First-principles data

Crystal & Symmetry & System & Functional & Remark & Atomic volume [Å3/atom] & expt. \\
\hline
ordered AlP$_{0.5}$As$_{0.5}$ & Pm & under uniaxial strain of +0.8% in the [010] direction & DFT (PBE) & - & 22 & - \\
Co$_{3}$NiSi$_{8}$ & R$\bar{3}$m & - & DFT (PBE) & - & 13 & - \\
Ba$_{2}$SnO$_{4}$ (barium orthostannate) & I4/mmm & - & vdW-DF & - & 18 & volume = 16.17 Å³/atom (diffraction) \\
monoclinic Cr3Se4 & C2/m & - & DFT-LDA & - & 18 & - \\
Y2Cr12Sb7 & P3 & - & DFT (PBE) & - & 19 & - \\
TaNb$_{2}$C$_{3}$ & C2/c & - & DFT (PBE) & - & 11 & - \\
Ag4SbAs & P4mm & -3% uniaxial strain along [100] & DFT (PBE) & - & 20 & - \\
NbMoN$_{2}$ & P$\bar{3}$m1 & ε$_{biax}$ = -1% in the (0001) plane & r2SCAN meta-GGA & - & 10 & - \\
ordered Hf$_{0.25}$Zr$_{0.75}$S$_{2}$ & C2/m & - & r2SCAN meta-GGA & - & 20 & - \\
GaP (gallium phosphide) & R$\bar{3}$m & - & r2SCAN+D3(BJ) & - & 20 & GaP (F-43m): volume = 20.24 Å³/atom (diffraction) \\
AgTaO$_{3}$ (silver tantalate) & R$\bar{3}$c & - & CHGNet 0.3.0 (machine-learned potential) & - & 12 & AgTaO3 (R3c): volume = 12.10 Å³/atom (diffraction) \\
TiS2 & P-3m1 & +1.5% biaxial strain in the (0001) plane & GFN1-xTB (tight binding) & doubtful: it relaxed to a cell whose proportions differ from the given one's by over 8% & 18 & unstrained TiS2 (P-3m1): volume = 18.96 Å³/atom (diffraction) \\
In2NAs & R3m & - & DFT-LDA & - & 21 & - \\
GeSi$_{5}$C$_{6}$ & P3m1 & - & PET-OMat-S (machine-learned potential) & - & 11 & - \\
LiTaO$_{3}$ (lithium tantalate) & Pnma & - & SevenNet-l3i5 (machine-learned potential) & - & 11 & LiTaO3 (R3c): volume = 10.56 Å³/atom (diffraction) \\
K$_{2}$PdCl$_{4}$ (potassium tetrachloropalladate(II)) & P4/mmm & - & SCAN & - & 29 & volume = 28.77 Å³/atom (diffraction) \\